Computed values

Crystal & Symmetry & Case & Functional & Remark & Result & measured \\
\hline
ZrTiNbN3 & Imm2 & (010) surface, 8.8 Å film & DFT (PBE) & - & density of electronic states g(E) within roughly 0.2 eV on either side of the Fermi level 0.394 states/eV per atom & - \\
Li$_6$SbAs(10-10) surface & R-3m & film 3.9 angstroms in thickness & DFT (PBEsol) & - & E$_{vac}$ − E$_{VBM}$ 2.45 eV & - \\
ZnMgO$_2$ & - & (11-20)-oriented film, approximately 8 Å thick, {110} in cubic notation, with germanium replacing the outermost magnesium & DFT (PBEsol) & - & E$_{vac}$ − E$_{VBM}$ 5.75 eV & - \\
GaAl6 & R-3m & Ge substituting for Al (site 2 of 3), 1 in 24 & DFT (PBEsol) & doubtful & density of electronic states g(E) within roughly 0.4 eV on either side of the Fermi level 0.368 states/eV per atom & - \\
hafnium titanate(110) surface & I4$_1$md & film 4.7 angstroms in thickness & HSE06 hybrid DFT & - & CBM depth below vacuum 3.42 eV & - \\
LaB$_4$C$_2$ & P4/mmm & neutral La-site vacancy (V$_{La}$), 28-atom cell, μ$_i$ = μ$_i$(pure element) & DFT (PBEsol) & doubtful: it includes the strain energy of another functional's geometry & E$_f$ 1.82 eV & - \\
rhombohedral lanthanum aluminate & - & - & DFT (PBEsol) & - & V/N 10.8 Å^3/atom & volume 10.85 Å³/atom (diffraction) \\
AlGaPSb(11-20) surface & R3m & film 8.3 angstroms in thickness & r2SCAN meta-GGA & doubtful: it includes the strain energy of another functional's geometry & surface formation energy 0.64 J m⁻² & - \\
Al$_2$Ga$_4$N$_5$P & P3m1 & O dopant on a N site (O$_{N}$) (site 5 of 5), with 5% oxygen & DFT (PBE) & - & unit-cell edge length a 3.297 Å; c lattice constant 16.25 Å; doped-site bond distance d$_{avg}$, averaged over the 4 nearest neighbours 2.033 Å; relative change in volume per atom 0.806 % & - \\
L10 AuCu & P4/mmm & (110) surface, 10.1 Å film & DFT-LDA & - & theoretical band gap 0.00 eV & - \\
θ-Al2O3 & C2/m & (001) surface, 10.9 Å film & DFT (PBEsol) & - & theoretical band gap 2.74 eV & bulk Al2O3 (θ, C2/m): band gap 7.4 eV \\
Ge2SiN4 & Pm & neutral Ge vacancy (site 4 of 4), 28-atom cell & r²SCAN+D3(BJ) & - & maximum spin magnetic moment on a single atom 0.731 μB & - \\
Ga$_2$PAs & - & (100)-oriented film, thickness ≈ 8 Å, indexed as {11-20} in the underlying hexagonal cell & revPBE & - & CBM depth below vacuum 3.65 eV & - \\
Ti$_2$SnS$_6$ & P-3m1 & Bi dopant on a S site (Bi$_{S}$) (site 1 of 3), with 16.7% bismuth & PBE+D3(BJ) & doubtful & cell spin magnetic moment 0.184 μB; maximum spin magnetic moment on a single atom 0.093 μB & - \\
Ni$_4$GeSi(100) surface & Pmn2$_1$ & film 5.6 angstroms in thickness & DFT (PBEsol) & - & density of electronic states g(E) within roughly 0.2 eV on either side of the Fermi level 0.637 states/eV per atom & - \\
Si$_2$AsP & - & Ge dopant on an As site (Ge$_{As}$) (site 2 of 3) in a sheet, with 11.1% germanium & revPBE & - & theoretical width of the largest electronic gap close to E$_F$ 1.402 eV; theoretical energy separation between the highest filled and lowest empty states 0.000 eV & - \\